r2SCAN run on SrNb2O4 (space group Pbcm) (remark: no self-trapped carrier was found) finished: hole self-trapping energy = 0.00 eV
r2SCAN run on Lu2Ir3B6 (space group Cmmm, orthorhombic) finished: formation energy = -0.70 eV per atom
r2SCANh run on Zn8ScO5(BO3)2(OH)3 (space group C2, monoclinic), ISPIN = 1 finished: calculated least direct gap = 3.75 eV, density = 3.91 g/cm³
DD-RSH-CAM with spin-orbit coupling run on alpha-SrGeO3 finished: calculated excess of the least direct gap over the band gap by DD-RSH-CAM = 0.05 eV
r2SCAN run on GdHO (space group F-43m) finished: largest atomic moment = 6.86 μB, magnetisation = 0.00 T, lead of parallel spins over the best other order = -6 meV per magnetic atom
r2SCAN run on Y2OS2 (space group P21/c, monoclinic) finished: volume = 19.3 Å³ per atom [expt.: volume 19.20 Å³/atom (293 K, diffraction)]
r2SCAN run on LaWN3 (space group R3c, rhombohedral), (10-14) surface finished: surface energy = 1.54 J/m²
r2SCANh run on Ba7ZnSn12O32 (space group Cm, monoclinic) finished: formation energy = -2.19 eV per atom
r2SCAN run on LaPd2Cu (space group I4/mmm, tetragonal), (112) surface finished: work function = 3.04 eV
HSE06 run on LiNdGeO4 (space group Pbcn, orthorhombic) (remark: 4f levels left out) finished: calculated band gap = 6.15 eV
r2SCAN+rVV10 run on wurtzite CdS (space group P63mc, hexagonal), (21-30) surface finished: ionization potential = 6.32 eV [expt.: CdS (P63mc): ionisation energy 7.21 eV]
r2SCAN, against HSE06's band edges run on pretulite (ScPO4), Fe in an interstitial position finished: defect's donor level, below the conduction-band bottom = 1.48 eV, defect's acceptor level, above the valence-band top = 5.23 eV, defect's deepest level, from the nearer band edge = 3.21 eV
r2SCAN run on ReFeSi (space group P3m1, trigonal) finished: net magnetic moment = 0.00 μB per atom
r2SCAN run on HfZr2 (space group P6/mmm, hexagonal), (10-11) surface finished: surface energy = 1.94 J/m²
r2SCAN+rVV10 run on BaMg5Sb4 (space group P-3m1, trigonal) finished: elongation of the equilibrium shape = 1, flatness of the equilibrium shape = 1.171, share of the equilibrium shape on its main form of face = 71 %, mean surface energy of the equilibrium shape = 0.49 J/m², formation energy of a 5 nm particle = -0.589 eV per atom, sphericity of the equilibrium shape = 0.86
r2SCAN+rVV10 run on LiAlGeS4 (space group I-4, tetragonal) finished: volume = 21.0 Å³ per atom